First-principles data

Cu₂Sb₂Th (P3̄m1) by DFT-r2SCAN → DOS within ~0.2 eV of E_F 0.099 states/eV per atom, shear modulus (VRH average) 22.10 GPa, E_Hill 60.75 GPa, C11 159.3 GPa, C12 56.51 GPa, C13 43.37 GPa
SSeSi (P4̄m2), cell parameters taken from GeSeS by r²SCAN+D3(BJ) → C33 21.33 GPa, Poisson's ratio ν_H in the Hill approximation 0.195
dolomite (C₂CaMgO₆), uniaxially strained by -0.8% along [112̄0] by GW (G0W0@r²SCAN) → computed minimum vertical band gap 9.367 eV
AlV₃ (Cmcm) by r²SCAN+rVV10 → DOS within ~0.2 eV of E_F 0.646 states/eV per atom, relative total energy (P63/mmc phase taken as zero) -101.9 meV atom⁻¹
GaNaTe₂ (P4̄m2), (001)-plane biaxial strain: +1% by DFT-HSE06 → computed energy band gap 1.12 eV
cubic perovskite PbSnO3 (Pm-3m) by evGW0@r²SCAN → computed minimum vertical band gap 4.035 eV, median of the optical transition energies 7.730 eV; vs measured: PbSnO3 (Fd-3m): band gap = 2.8 eV (powder, UV-vis diffuse reflectance)
TaRuCoGa (F-43m), +2% biaxial strain in the (111) plane by DFT (LDA) → DOS within ~0.2 eV of E_F 0.698 states/eV per atom, average Fermi velocity 2.499 10⁵ m/s, near-E_F spin polarization 25.21 %, maximum atom-resolved spin moment 0.608 Bohr magnetons, MAE (positive for easy axis) 0.009 meV atom⁻¹, magnetocrystalline anisotropy energy per unit volume (positive values favor an easy axis) 0.108 MJ/m³
MnIn2Al6 (P-62c) by DFT (LDA) → magnetization M 0.30 μ_B/atom
Rb2CsNbO4 (I-42m), +3% shear strain between [001] and [100] by DFT-PBEsol → average nearest-neighbour interatomic distance 2.217 Å, minimum first-shell distance around Cs 3.006 Å, first-shell Cs bond distance (max.) 3.006 Å
CuAu-ordered CuInS₂ (P4̄m2), (001)-plane biaxial strain: -0.8% by evGW0@r²SCAN → computed minimum vertical band gap 0.578 eV, median of the optical transition energies 4.983 eV; vs measured: unstrained CuInS2 (chalcopyrite, I-42d): band gap = 1.5 eV
lithium niobate-type GeO₃Zn, (112̄0)-plane biaxial strain: -2.4% by HSE06+BSE → reflectance R at λ = 589 nm 11.86 %, refractive index at a wavelength of 589 nm 2.051
ordered BaCaHgAs₀.₅P₀.₅Bi (Cm) by r²SCAN0 → computed minimum vertical band gap 1.028 eV